Computed values

1. CoAuIn$_{4}$ in R$\bar{3}$m: CHGNet 0.3.0 (machine-learned potential) volume per atom 22.1 Å³ per atom
2. KBiNb$_{2}$O$_{6}$ in P4/mmm, at 2.5 GPa: DFT (PBE) volume per atom 13.1 Å³ per atom
3. Rb$_{2}$InNiF$_{6}$ in Fm$\bar{3}$m: PBE+U volume per atom 16.6 Å³ per atom
4. W$_{3}$Mn$_{3}$B$_{4}$ in Amm2, +1% uniaxial strain along [001]: MACE-MPA-0 (machine-learned potential) volume per atom 10.1 Å³ per atom
5. vanadium monoselenide in Cmcm: MACE-MPA-0 (machine-learned potential) (remark: doubtful: it relaxed to a cell whose proportions differ from the given one's by over 8%) volume per atom 17.9 Å³ per atom [observed: VSe (P63/mmc): volume 16.59 Å³/atom (diffraction)]
6. SrAl$_{2}$Ge$_{2}$ in P$\bar{3}$m1: DFT (PBE) volume per atom 23.5 Å³ per atom
7. antifluorite lithium selenide in Fm$\bar{3}$m, +1.5% biaxial strain in the (110) plane: DFT (PBEsol) volume per atom 17.9 Å³ per atom [observed: unstrained Li2Se (Fm-3m): volume 18.05 Å³/atom (diffraction)]
8. Zr$_{4}$Ti$_{3}$N$_{7}$ in C2/m, -2% biaxial strain in the (001) plane: MACE-MPA-0 (machine-learned potential) volume per atom 10.9 Å³ per atom
9. TiTaNb$_{2}$N$_{4}$ in P3m1, -3% biaxial strain in the (0001) plane: r2SCAN+D3(BJ) volume per atom 9.8 Å³ per atom
10. TiPtS$_{2}$Se$_{2}$ in C2/m: vdW-DF-C09 volume per atom 19.9 Å³ per atom
11. ScGaN$_{2}$ in P3m1: PET-MAD-S 1.6 (machine-learned potential) volume per atom 12.9 Å³ per atom
12. GaB$_{3}$As$_{2}$Sb$_{2}$ in P3m1, -0.8% uniaxial strain along [0001]: DFT (PBEsol) volume per atom 17.8 Å³ per atom
13. TaNbTe$_{5}$ in Pm, at 4 GPa: DFT (PBE) volume per atom 33.1 Å³ per atom
14. normal spinel manganese gallate: DFT (PBEsol) volume per atom 10.7 Å³ per atom
15. BaSO3 in P21/m: PET-OMat-S (machine-learned potential) volume per atom 17.2 Å³ per atom
16. CoAuGe2 in Pmn21, -1.5% uniaxial strain along [100]: PET-OMat-S (machine-learned potential) volume per atom 16.0 Å³ per atom